Calculated properties

orthorhombic Fr₄CuBr₃ (Cmmm, orthorhombic) | DFT-r2SCAN | volume: 52.0 Å³ per atom
(010)-oriented monoclinic CdHg₂Te₃ surface (Cc, monoclinic), 6.9 Å thick layer | PBEsol+D3 | electron affinity: 3.84 eV
rhombohedral Co₃AuSb₁₂ (R-3, rhombohedral) | DFT-HSE06 | density of states within about 0.4 eV of the Fermi level: 0.291 states/eV per atom
ZrCuGa (Pnma), (010) surface, 6.2 Å film | GAM | work function: 4.16 eV
cubic YbNi₄Au (F-43m, cubic), V_Ni (q = 0), 24-atom simulation cell | AM05 (remark: doubtful; 4f moments left out) | net spin moment of the cell: 3.632 μB
triclinic TaV₂Ir₃Rh₃Co₃ (P-1, triclinic) | DFT-r2SCAN | mean distance from Ta to its 12 nearest neighbours: 2.662 Å
Al4B2N2AsP3 (P1) | DFT-HSE06 | calculated band gap: 1.02 eV
trigonal Sn₂Pt₃S₂Se₈ (P3m1, trigonal) | rVV10 | density of states within about 0.4 eV of the Fermi level: 0.219 states/eV per atom
As4TeS5 (Cm) | PET-OMat-S+D3(BJ) (machine-learned potential) | formation energy: -0.16 eV per atom
tetragonal EuCo₂P₂ (I4/mmm, tetragonal) | DFT-HSE06 | calculated band gap: 0.00 eV; vs measured: band gap = 0 eV (a metal, no gap)
monoclinic K₄IrO₄ (C2/m, monoclinic) | DFT-HSE06 | calculated widest gap near the Fermi level: 2.273 eV | calculated gap between filled and empty levels: 2.273 eV | largest spin moment on one atom: 1.432 μB
HgGaTeI (P3m1) | HSE06+D3(BJ) | elastic constant C44: 12.80 GPa | Poisson's ratio (Hill average): 0.258
LaFe₂Si, (11-20)-oriented slab, thickness ≈ 8 Å, indices referred to the ordered cell, Ni substituted for the outermost Fe | DFT-HSE06 | calculated band gap: 0.00 eV
orthorhombic InGa₂AlP₄ (Pmm2, orthorhombic) | DFT-r2SCAN | lattice constant a: 3.930 Å | lattice constant b: 3.936 Å | lattice constant c: 11.18 Å
Y2ZrAs3 (I4/mmm), (110) surface, 11.2 Å film | HISS (remark: doubtful: it includes the strain energy of another functional's geometry) | surface energy: 0.66 J/m²
triclinic Pd₄Au₂Ag (P1, triclinic), V_Pd (q = 0) (site 8 of 8), 28 atoms per supercell, pure elements as reference | DFT-r2SCAN | formation energy: 1.20 eV